Calculated properties

Formula; Space group; Case; Theory; Remark; Result; observed
NaScAg2Cl6; #146; (0001) in-plane biaxial strain of -0.75%; LDA; -; "E(ε) − E(0) 0.332 meV/atom; average in-plane stress (tensile positive) -0.317 GPa"; -
Hf3Sb; #221; -; LDA; without LO-TO splitting; highest Γ-point phonon frequency 166 cm-1; -
Hf2Si; I4/mcm; -; HSEsol; -; lowest zone-center optical phonon frequency (negative if imaginary) 107.0 cm-1; -
AgSF6; #225; -; HSE06; -; "mean density of states in a window of roughly ±0.2 eV centred on EF 0.222 states/eV per atom; isotropic shear modulus μ (Hill approximation) 5.59 GPa; Hill-averaged Young's modulus 15.47 GPa; elastic stiffness constant C11 47.12 GPa; elastic stiffness constant C12 9.71 GPa; elastic stiffness constant C44 1.70 GPa"; -
InAlP2; #115; (001) in-plane biaxial strain of +1%; PBEsol; -; volume per atom 22.9 Å3/atom; -
2H-WS2; -; -; rVV10; -; volume per atom 18.6 Å3/atom; volume = 17.68 Å³/atom (diffraction)
MoRu3Al2; P4/mmm; on the lattice of MoRu3Si2; HSE06; without LO-TO splitting; highest Γ-point phonon frequency 368 cm-1; -
Cs2AuBr; P4/mmm; -; HSE06; -; volume per atom 41.9 Å3/atom; -
Ti6Li2ZnSn3; C2/m; -; PBEsol; -; "calculated density 5.961 g/cc; mean nearest-neighbour distance 2.795 Å; lattice parameter a 10.12 Å; unit-cell parameter b 5.658 Å; c lattice constant 7.039 Å; interaxial angle β in the conventional cell 92.78 °"; -
CuHg2GaS4; #121; -; r2SCAN; -; "calculated density 6.236 g/cc; mean nearest-neighbour distance 2.371 Å; lattice parameter a 5.542 Å; c lattice constant 11.49 Å; average nearest-neighbor distance around S (CN = 4) 2.435 Å"; -
HgCd2Se3; #9; -; r2SCAN; -; highest zone-center phonon frequency of the computed cell 187.4 cm-1; -
CaZrPt2; P4/mmm; -; SevenNet-l3i5 (machine-learned potential); -; E_form -1.00 eV atom⁻¹; -
wurtzite CdTe; -; -; optB88-vdW; -; calculated bandgap 0.47 eV; CdTe (wurtzite, P63mc): band gap = 1.53 eV (nanostructure, micro-photoluminescence)
Cu2GaBTeSe3; P1; -; r2SCAN; -; E_form -0.29 eV atom⁻¹; -
CsScC2S6; R-3; -; HSE06; -; calculated bandgap 1.97 eV; -
BaCdO2; #62; keeping the SrCdO2 lattice; HISS; -; calculated Eg^dir 3.372 eV; -